Calculated properties

AuCu5P (P4/mmm)
functional: PBEsol
average volume per atom: 13.2 Å³ per atom

Ag$_{4}$Ca$_{2}$Ge$_{3}$Sc (P$\bar{4}$m2, No. 115)
functional: r²SCAN
average volume per atom: 21.1 Å³ per atom

Pb$_{3}$SSe$_{4}$Sn$_{2}$ (R3m, No. 160)
functional: PBEsol
average volume per atom: 27.0 Å³ per atom

Li2Ga2SiS6 (Cc)
functional: r²SCAN
average volume per atom: 20.8 Å³ per atom

OS$_{8}$ (Pca2$_{1}$, No. 29), P = 6 GPa
functional: rev-vdW-DF2
average volume per atom: 18.1 Å³ per atom
measured: OS8 (Pca21) at ambient pressure: volume = 23.66 Å³/atom (diffraction)

MnV$_{6}$W (Cmmm, No. 65)
functional: PBEsol
average volume per atom: 12.9 Å³ per atom

InPd$_{3}$Zn$_{2}$ (P4/mmm, No. 123), -3.6% axial strain in the [100] direction
functional: PET-MAD-S 1.6 (machine-learned potential)
average volume per atom: 15.0 Å³ per atom

LaScSi (I4/mmm, No. 139)
functional: PET-OMat-S (machine-learned potential)
average volume per atom: 25.4 Å³ per atom